We ran PBEsol on a (100)-cut slab of rubidium indium iodide (RbIn₄I₅) (about 11 Å thick ({310} on the underlying cubic axes), with Li for the outermost In) and found that its calculated lowest direct band-gap energy E_dir is 1.971 eV.
We ran PBEsol on potassium zinc antimonide (KZnSb) [P6₃/mmc, no. 194] and found that its calculated lowest direct band-gap energy E_dir is 0.641 eV.
When a (112̄0)-oriented surface of potassium calcium bismuth iodide (KCaBiI₆) [P312, no. 149] (11.8 Å film) is calculated with HSE06, the calculated lowest direct band-gap energy E_dir is 2.772 eV.
When a (010)-oriented surface of calcium bismuth oxide (CaBi₂O₄) [Fdd2, no. 43] (11.9 Å film) is calculated with PBEsol, the calculated lowest direct band-gap energy E_dir is 2.466 eV.
We ran r²SCAN on a (100)-oriented surface of potassium bismuth oxide (K₃BiO₄) [P1̄, no. 2] (12.1 Å film) and found that its calculated lowest direct band-gap energy E_dir is 1.758 eV.
We ran LDA on NaO₂Cl [C2/c, no. 15] and found that its calculated lowest direct band-gap energy E_dir is 2.391 eV.
When a (010)-oriented surface of rubidium palladium oxide (Rb₂PdO₂) [Immm, no. 71] (6.1 Å film) is calculated with MS0, the calculated lowest direct band-gap energy E_dir is 0.397 eV.
We ran r2SCAN+D3(BJ) on a sheet of In3GaTeSe3 [Pm] (2 layers) and found that its calculated lowest direct band-gap energy E_dir is 1.527 eV.
In experiments on In0.8Ga0.2N (alloy, P63mc), the band gap is 0.98 eV (film, 10 K, photoluminescence). When a (100)-oriented surface of ordered In₀.₈Ga₀.₂N [Imm2, no. 44] (5.2 Å film) is calculated with r²SCAN, the calculated lowest direct band-gap energy E_dir is 0.830 eV.
We ran PBEsol on a (110)-oriented surface of wurtzite-derived Mg₂SbN₃ (15.4 Å film) and found that its calculated lowest direct band-gap energy E_dir is 1.201 eV.
When a (110)-oriented surface of lead tin selenide (Pb₃SnSe₄) [P4/mmm, no. 123] (9.1 Å film) is calculated with HSE06, the calculated lowest direct band-gap energy E_dir is 0.873 eV.
When a (010)-oriented surface of silver thallium telluride (AgTl₃Te₂) [P2₁/c, no. 14] (11.1 Å film) is calculated with sX-LDA (remark: doubtful: differences from other cells or methods may come from unequal k-meshes, smearings or other settings), the calculated lowest direct band-gap energy E_dir is 1.085 eV.
We ran PBEsol on CaRbBrI₂ [P2₁/m, no. 11] and found that its calculated lowest direct band-gap energy E_dir is 3.713 eV.
We ran revTPSS on a (112̄0)-oriented surface of Ag₂SrSeTe [P3m1, no. 156] (9.0 Å film) and found that its calculated lowest direct band-gap energy E_dir is 1.102 eV.
We ran PBEsol+D3 on a nanosheet of ordered GaTe₀.₃₇₅Se₀.₆₂₅ [Cm, no. 8] (2 layers) and found that its calculated lowest direct band-gap energy E_dir is 1.161 eV.
We ran vdW-DF-C09 on yttrium bismuth oxide (YBiO₄) [C2/c, no. 15] and found that its calculated lowest direct band-gap energy E_dir is 1.020 eV.
When a (112̄0)-oriented surface of magnesium cadmium zinc telluride (MgCdZn₂Te₄) [P3m1, no. 156] (11.0 Å film) is calculated with HISS, the calculated lowest direct band-gap energy E_dir is 3.030 eV.
When Y3Sc2InN6 [Cmmm] is calculated with HSE06, the calculated lowest direct band-gap energy E_dir is 1.604 eV.
When a (101)-oriented surface of Tl₂SeI₄ [I4/mmm, no. 139] (17.6 Å film) is calculated with r²SCAN, the calculated lowest direct band-gap energy E_dir is 1.476 eV.
We ran PBEsol on a (110)-oriented surface of Cs₅HF₄ [I4/m, no. 87] (20.1 Å film) and found that its calculated lowest direct band-gap energy E_dir is 2.989 eV.
When the (110) surface of zinc-blende BePo [F-43m] (12.3 Å film) is calculated with HSE06, the calculated lowest direct band-gap energy E_dir is 2.480 eV.
We ran HSEsol on the (11-20) surface of Cs2PbF6 [P-3m1] (12.8 Å film) and found that its calculated lowest direct band-gap energy E_dir is 5.555 eV.
When SnAt2 [P63mc] is calculated with r2SCAN+rVV10, the calculated lowest direct band-gap energy E_dir is 1.246 eV.
We ran HSE06 on a (100)-cut slab of yttrium indium gallium nitride (YInGaN₃) (about 11 Å thick (on the ordered crystal's own axes)) and found that its calculated lowest direct band-gap energy E_dir is 2.556 eV.
We ran GW (G0W0 from r2SCAN) on Sr₂NH [R3̄m, no. 166] and found that its calculated lowest direct band-gap energy E_dir is 2.578 eV.
We ran HSE06 on a nanosheet of TlCaTeI [R3m, no. 160] (2 layers) and found that its calculated lowest direct band-gap energy E_dir is 1.198 eV.
When a (100)-oriented surface of barium strontium oxide (BaSr₂O₃) [Immm, no. 71] (7.4 Å film) is calculated with HISS, the calculated lowest direct band-gap energy E_dir is 3.341 eV.
When a (100)-oriented surface of Cd₃Mg₂S₄Se [Imm2, no. 44] (8.2 Å film) is calculated with r2SCAN+rVV10, the calculated lowest direct band-gap energy E_dir is 2.527 eV.
We ran HSE06 on a (100)-oriented surface of cesium uranium oxide (Cs₂UO₄) [I4/mmm, no. 139] (6.5 Å film) and found that its calculated lowest direct band-gap energy E_dir is 2.547 eV.
We ran HSE06 on ordered Sn₀.₅Ge₀.₅O₂ [I4₁md, no. 109] and found that its calculated lowest direct band-gap energy E_dir is 3.150 eV.
When Sc₂Sb₂Se₃Te₃ [Cm, no. 8] is calculated with HSE06+D3(BJ), the calculated lowest direct band-gap energy E_dir is 1.115 eV.
We ran HSE06 on a (101̄0)-oriented surface of indium gallium aluminum nitride (InGa₃Al₂N₆) [P31m, no. 157] (14.5 Å film) and found that its calculated lowest direct band-gap energy E_dir is 3.154 eV.